Computed values

## Ca8Mo7O28(BO3) (space group P1)
r²SCAN+U results
remark: the magnetic order is undecided
largest atomic magnetic moment: 0.42 μ_B
μ_0M_s: 0.02 T
energetic preference for ferromagnetism over the lowest-lying alternative ordering: 0.0 meV per magnetic atom

## Al3MoO6 (space group R32)
r²SCAN+U results
largest atomic magnetic moment: 1.58 μ_B
μ_0M_s: 0.00 T
energetic preference for ferromagnetism over the lowest-lying alternative ordering: -678 meV per magnetic atom

## TiIrVO6 (space group P-42_1m)
DFT-r2SCAN results
largest atomic magnetic moment: 0.84 μ_B
μ_0M_s: 0.00 T
energetic preference for ferromagnetism over the lowest-lying alternative ordering: -8 meV per magnetic atom

## Sc2N (space group I4/m)
DFT-r2SCAN results
largest atomic magnetic moment: 0.31 μ_B
μ_0M_s: 0.00 T
absolute spin polarisation at the Fermi level: 0.00 %
energetic preference for ferromagnetism over the lowest-lying alternative ordering: -29 meV per magnetic atom

## Y7NiPd2 (space group Cmc2_1)
BEEF-vdW results
remark: the magnetic order is undecided
largest atomic magnetic moment: 0.12 μ_B
μ_0M_s: 0.07 T
absolute spin polarisation at the Fermi level: 15 %

## CoRuSi2 (space group P21)
DFT-r2SCAN results
remark: the magnetic order is undecided
largest atomic magnetic moment: 1.05 μ_B
μ_0M_s: 0.00 T
energetic preference for ferromagnetism over the lowest-lying alternative ordering: -1 meV per magnetic atom

## Ba2Fe2GeO7 (space group P212121)
r²SCAN+U results
largest atomic magnetic moment: 3.75 μ_B
μ_0M_s: 0.00 T
energetic preference for ferromagnetism over the lowest-lying alternative ordering: -125 meV per magnetic atom

## La12CoNi9Ir2Al12 (space group P31m)
r²SCAN+rVV10 results
remark: the magnetic order is undecided
largest atomic magnetic moment: 0.48 μ_B
μ_0M_s: 0.00 T
absolute spin polarisation at the Fermi level: 0.00 %
energetic preference for ferromagnetism over the lowest-lying alternative ordering: -1 meV per magnetic atom

## Ni7Pd3 (space group C2/m)
DFT-r2SCAN results
largest atomic magnetic moment: 0.93 μ_B
μ_0M_s: 0.65 T
absolute spin polarisation at the Fermi level: 78 %
energetic preference for ferromagnetism over the lowest-lying alternative ordering: 44 meV per magnetic atom

## CaV2O5 (space group Pmmn)
DFT-r2SCAN results
largest atomic magnetic moment: 0.69 μ_B
μ_0M_s: 0.00 T
energetic preference for ferromagnetism over the lowest-lying alternative ordering: -19 meV per magnetic atom

## MnCo3B2 (space group Fmm2)
DFT-r2SCAN results
largest atomic magnetic moment: 2.82 μ_B
μ_0M_s: 1.45 T
absolute spin polarisation at the Fermi level: 21 %
energetic preference for ferromagnetism over the lowest-lying alternative ordering: 72 meV per magnetic atom

## double perovskite strontium yttrium ruthenate
DFT-r2SCAN results
largest atomic magnetic moment: 1.60 μ_B
μ_0M_s: 0.00 T
energetic preference for ferromagnetism over the lowest-lying alternative ordering: -36 meV per magnetic atom
observed: ordered moment 1.96 μB (powder, for Ru, neutron diffraction)

## CaCo7F16 (space group I422)
r²SCAN+U results
largest atomic magnetic moment: 2.71 μ_B
μ_0M_s: 0.14 T
energetic preference for ferromagnetism over the lowest-lying alternative ordering: -10 meV per magnetic atom

## DyCu31O48 (space group R3)
DFT-HSE06 results
remark: 4f moments left out; the magnetic order is undecided
largest atomic magnetic moment: 1.05 μ_B
μ_0M_s: 0.03 T

## Th7Co4Ge2Si7 (space group P2_1/m)
DFT-r2SCAN results
largest atomic magnetic moment: 0.71 μ_B
μ_0M_s: 0.00 T
absolute spin polarisation at the Fermi level: 0.00 %

## LaCoGe (space group P4/nmm)
DFT-r2SCAN results
largest atomic magnetic moment: 1.48 μ_B
μ_0M_s: 0.00 T
absolute spin polarisation at the Fermi level: 0.00 %
energetic preference for ferromagnetism over the lowest-lying alternative ordering: -38 meV per magnetic atom